Within HSE06, monoclinic Ba₆S₅Te (No. 12) is found to have a calculated VBM–CBM gap of 2.80 eV.
rhombohedral BaS₂O₆ (No. 146) was studied in rVV10, where its lowest optical phonon frequency at Γ (imaginary shown as negative) equals 65.09 cm⁻¹.
As measured, InTe (Fm-3m) has a volume of 29.22 Å³/atom (diffraction). Within HSE06+D3(BJ), rhombohedral indium monotelluride (InTe) (No. 160) is found to have a cell volume per atom of 33.6 A^3/atom.
Cd4ZnS3Se2 (Imm2) was studied in PBEsol (remark: doubtful), where its total (electronic + ionic) dielectric constant equals 10.6.
Within HISS, rhombohedral NaRhSe₂ (No. 166) is found to have a calculated VBM–CBM gap of 1.97 eV.
Within PET-OMat-S (machine-learned potential), rhombohedral SrPdH₂ (No. 166) is found to have a C44 of 6.60 GPa, a Voigt-Reuss-Hill Poisson ratio ν_VRH of 0.355, a longitudinal sound velocity vl (polycrystalline) of 3.288 km/s, a polycrystalline transverse sound velocity of 1.558 km/s and a Debye temperature from elastic wave velocities of 200.5 K.
Within LDA, AuAg4 (I4/m) is found to have a DOS within ~0.2 eV of EF of 0.257 states/eV per atom.
paramontroseite vanadium dioxide (biaxially strained by +2% in the (001) plane) was studied in LDA, where its DOS within ~0.4 eV of EF equals 0.590 states/eV per atom, its degree of spin polarisation around EF equals 88.57 % and its highest spin moment of any atom equals 1.135 μ_B.
Within PBEsol, tetragonal BaPtZnAl₂ (No. 107) is found to have a compression modulus of 67 GPa.
Within r2SCAN, Y3S2 (R-3m) is found to have a DOS within ~0.2 eV of EF of 0.854 states/eV per atom.
Within r2SCAN, YIr3B2 (P6/mmm) is found to have a ρ0λ along c of 9.376 10⁻¹⁶ Ω m².
rhombohedral CdPbO₃ (No. 148) was studied in AK13 (remark: doubtful), where its average high-frequency dielectric constant equals 5.522 and its polarization-averaged long-wavelength refractive index equals 2.350.
orthorhombic HfSi₂GeS₈ (No. 35) was studied in SCAN (remark: doubtful: it includes the strain energy of another functional's geometry), where its E_f equals -0.58 eV/atom.
rhombohedral silver aluminium sulfide (AgAlS₂) (No. 160) was studied in WC, where its relative total energy (I4̄2d phase taken as zero) equals 45.95 meV atom⁻¹.
Within EAM (force field), cubic MoNi₃ (No. 223) is found to have a G_Hill of 26.74 GPa, an E_VRH of 75.74 GPa, a C11 of 288.3 GPa, a C12 of 81.92 GPa, a C44 of 5.53 GPa and a Voigt-Reuss-Hill Poisson ratio ν_VRH of 0.416.
cubic Li₆PO₅I (No. 216) was studied in BLYP, where its electron effective mass m* equals 0.54 m0.
triclinic Sn₄S₇O (No. 1) was studied in HISS, where its calculated direct band gap equals 3.373 eV and its hole conductivity effective mass (directional harmonic mean) equals 0.934 m0.
Within rMS-RPBEl, orthorhombic In₂AlGaNSb₃ (No. 25) is found to have an E_f of 0.13 eV/atom.
As measured, HfSiO4 (amorphous) has a band gap of 6.0 eV. Within r2SCAN+D3(BJ), HfSiO4 (I41/amd) is found to have a calculated VBM–CBM gap of 6.03 eV.
Within r2SCAN, monoclinic InAlGa₂Sb₃As (No. 6) is found to have a cell volume per atom of 29.0 A^3/atom.
Within r2SCAN, monoclinic Ba₄PI₄Br (No. 12) (biaxially strained by -1.6% in the (100) plane) is found to have a lowest optical phonon frequency at Γ (imaginary shown as negative) of 18.64 cm⁻¹, an average high-frequency dielectric constant of 3.850 and a polarization-averaged long-wavelength refractive index of 1.962.
Within LDA, tetragonal MoPt₃ (No. 123) is found to have an E_f of -0.30 eV/atom.
Within Stillinger-Weber (force field), tetragonal ordered ZnS₀.₅Se₀.₅ (No. 122) (biaxially strained by +1% in the (110) plane) is found to have an E_strain of 1.980 meV atom⁻¹ and a mean in-plane stress σ∥ (positive = tensile) of 1.468 GPa.
Within HSE06, tetragonal LaCo₂PbSi (No. 107) is found to have an E_f of -0.21 eV/atom.